With PBE+D3(BJ), we obtain for a neutral Se vacancy (next to 3 W) in NbWSe2S2 in P3m1 (24-atom cell) an average displacement of first-nearest-neighbor atoms away from the defect site of -0.056 Å and a maximum host-atom displacement Δr_max of 0.069 Å.
Calculations on Ge at the As position (Ge_{As}) (site 2 of 3) in InAlPAs in Pm, #6 (1 in 6) with PBE yield a calculated largest spacing between adjacent energy levels near the Fermi level of 0.639 eV and a calculated E_LUMO − E_HOMO of 0.000 eV.
With LDA, we obtain for a sheet of BiSbTe3 in R-3m (2 layers) an E_vac − E_VBM of 5.09 eV.
With vdW-DF-cx, we obtain for Br at the Se position (Br_{Se}) (site 2 of 4) in WMoSe4 in P-3m1, #164 (1 in 24) (remark: doubtful) a total magnetic moment per cell of 0.246 μ_B and a maximum atom-resolved spin moment of 0.069 μ_B.
Calculations on Heusler TiCo2Sn in Fm-3m, #225 with LDA (remark: doubtful: the average over energy may be far from the value at the Fermi level itself, and can even change the other way) yield a spin polarisation of the electronic states near the Fermi level of 59.83 %.
With PBEsol, we obtain for a neutral Sb interstitial (Sb_{i}) in palladium diantimonide (PdSb2) in Pa-3, #205 (24-atom cell) a mean density of states in a window of roughly ±0.4 eV centred on EF of 0.397 states/eV per atom.
Calculations on a (110)-oriented surface of Fe3Co2Pt in P4/mmm, #123 (3.9 Å film) with LDA yield a mean density of states in a window of roughly ±0.2 eV centred on EF of 0.963 states/eV per atom, a spin polarisation of the electronic states near the Fermi level of -62.53 % and a maximum atom-resolved spin moment of 3.054 μ_B.
With PBEsol, we obtain for a (001)-oriented surface of B11 ZrAg (19.6 Å film) a WF of 4.05 eV.
With SCAN, we obtain for Pt at the Co position (Pt_{Co}) (6-fold site) in Zr4Co7Si6 in Im-3m, #229 (1 in 14) (remark: doubtful) a mean density of states in a window of roughly ±0.4 eV centred on EF of 0.405 states/eV per atom.
With rev-vdW-DF2, we obtain for GeSb2STe3 in R3m, #160 a mean atomic volume of 29.2 Å3/atom.
With EAM (force field), we obtain for Fe3Co in Pmma, #51 (remark: without LO-TO splitting) a top zone-centre optical mode of 320 cm-1.
Calculations on ZrNiGe2 in Pmn21 with PET-OMat-S (machine-learned potential) yield a ΔEf of -0.45 eV atom⁻¹.
With r2SCAN+rVV10, we obtain for TiZrCN in P4/mmm (remark: doubtful: it includes the strain energy of another functional's geometry) a ΔEf of -1.49 eV atom⁻¹.
With PBEsol, we obtain for a (11-20)-oriented surface of CoNi in R-3m, #166 (3.7 Å film) an average distance from each atom to its closest neighbor of 2.320 Å, a z_max − z_min of the slab's atomic positions of 2.298 Å and a shortest interatomic distance of 2.255 Å.
Calculations on a 2D slab of Ge2SSe in P21/m, #11 (2 layers) with LDA yield a calculated band-gap energy of 0.81 eV. As measured, bulk Ge2SSe (alloy, Pnma) has a band gap of 1.38 eV (polarised absorption and photoreflectance).
With HSE06@PBE, we obtain for the (11-20) surface of CuPt-ordered GaAlAs2 in R3m (12.2 Å film) an E_vac − E_CBM of 3.88 eV.